Calculated properties

low-cristobalite AlPO4 (C2221); r2SCAN; volume per atom: 15 Å^3/atom; vs experiment: AlPO4 (P3221): volume = 12.88 Å³/atom (298 K, diffraction)
Sc5Ge3 (No. 193), +0.8% [1-100] uniaxial strain; r2SCAN; volume per atom: 20 Å^3/atom
LuTaN2 (P63/mmc); MS2 (remark: doubtful: the cell isn't fully relaxed); density of states within about 0.2 eV of the Fermi energy: 0.020 states/eV per atom
Li2CN2 (I4/mmm); AM05; volume per atom: 12 Å^3/atom; vs experiment: volume = 11.78 Å³/atom (diffraction)
BaMg2Si2O7 (C2/c), +1% uniaxial strain along [100]; r2SCAN; maximum distance from Mg to its first-shell neighbors: 2.210 Å; ⟨ε⊥⟩: -0.201 %
Au2AlBO4 (No. 82), at the lattice parameters of Ag2AlBO4; PBEsol; theoretical band gap: 0.0 eV
ordered Cs0.5K0.5NbO3 (No. 38); SevenNet-l3i5 (machine-learned potential) (remark: without LO-TO splitting); top zone-centre optical mode: 743 cm-1
CuInSn (No. 166); vdW-DF2; density of states within about 0.2 eV of the Fermi energy: 0.380 states/eV per atom
BaSrCaFeSe6 (P42/mmc); HSE06; density of states within about 0.4 eV of the Fermi energy: 0.457 states/eV per atom; degree of spin polarisation around EF: 1.33 %; largest single-site spin moment (m_max): 2.314 μ_B
AuSe2Br6 (No. 2), pressurized to 4 GPa; r2SCAN+D3(BJ); ΔV/V0: -15.78 %
ordered BaSrSi0.5Ge0.5 (No. 115); PBEsol; elastic stiffness c44: 8.91 GPa; Hill-averaged Poisson ratio: 0.286; longitudinal wave velocity of the polycrystalline aggregate: 3.242 km s⁻¹; vt (polycrystal): 1.774 km s⁻¹; elastic-constant Debye temperature TD: 174.2 K
BaIn2O4 (No. 11), (100) plane strained biaxially by -0.8%; SevenNet-0 (machine-learned potential); volume per atom: 16 Å^3/atom; vs experiment: unstrained BaIn2O4 (P21/c): volume = 14.68 Å³/atom (diffraction)
ordered Cd0.8Hg0.2Se (No. 82); r2SCAN; heat of formation: -0.6 eV per atom
Ga2InPAs2 (No. 156), (0001) plane strained biaxially by -1.5%; HSE06; cell parameter a: 4.004 Å; c-axis lattice parameter: 20.08 Å; density: 5.183 g/cm³; average nearest-neighbor distance: 2.439 Å; distance from arsenic to the closest atom in its first coordination shell: 2.453 Å; maximum distance from As to its first-shell neighbors: 2.623 Å
Zr2TiSn2Se10 (No. 156), uniaxially strained by -2.4% along [1-100], zero transverse strain; HSE06+D3; average nearest-neighbor distance: 2.637 Å; distance from titanium to the closest atom in its first coordination shell: 2.563 Å; maximum distance from Ti to its first-shell neighbors: 2.587 Å
TiRu3 (No. 139); r2SCAN; volume per atom: 14 Å^3/atom
BaPd2S4 (No. 11), (001) plane strained biaxially by +0.8%; GW (G0W0@PBE); theoretical band gap: 1.6 eV
AgMnSe2 (No. 160); OFR2; density of states within about 0.2 eV of the Fermi energy: 0.358 states/eV per atom; mean carrier speed at the Fermi energy: 3.718 10⁵ m/s; degree of spin polarisation around EF: 94.36 %; largest single-site spin moment (m_max): 3.787 μ_B
CrGa (Fd-3m), on the lattice of CrAl; WC; net magnetic moment μ: 0.0 Bohr magnetons per atom
La4MnPdN4 (No. 65); LDA; net magnetic moment μ: 0.3 Bohr magnetons per atom
Na2MgTiS4 (No. 121); r2SCAN; electron effective mass: 1.41 m₀
ordered CuSbSe0.75S0.25Te (No. 6), (001) plane strained biaxially by -1%; r2SCANh; theoretical band gap: 1.0 eV
CuMg5 (No. 123); r2SCAN; heat of formation: 0.0 eV per atom
HfAlGe (No. 63); PBEsol; density of states within about 0.2 eV of the Fermi energy: 0.432 states/eV per atom